Computed values

* perovskite RbUO<sub>3</sub>: GGA-PBE density 7.44 g/cm3, E<sub>compound</sub> − E<sub>competing</sub> phases -46 meV per atom, atomization energy per atom 6.15 eV per atom
* CsCu3Se2 [C2/m]: r²SCAN ΔH<sub>f</sub> -0.5 eV per atom
* hexagonal Mn<sub>3</sub>FeGaS<sub>6</sub> [P6<sub>3</sub>]: r²SCAN site magnetic moment (max.) 4.07 Bohr magnetons, μ<sub>0M</sub> 0.00 T, energetic preference for ferromagnetism over the lowest-lying alternative ordering -230 meV per magnetic atom
* TaC [P63/mmc]: r²SCAN cell volume per atom 11 Å³/atom; vs lab value: TaC (Fm-3m): volume 11.04 Å³/atom (diffraction)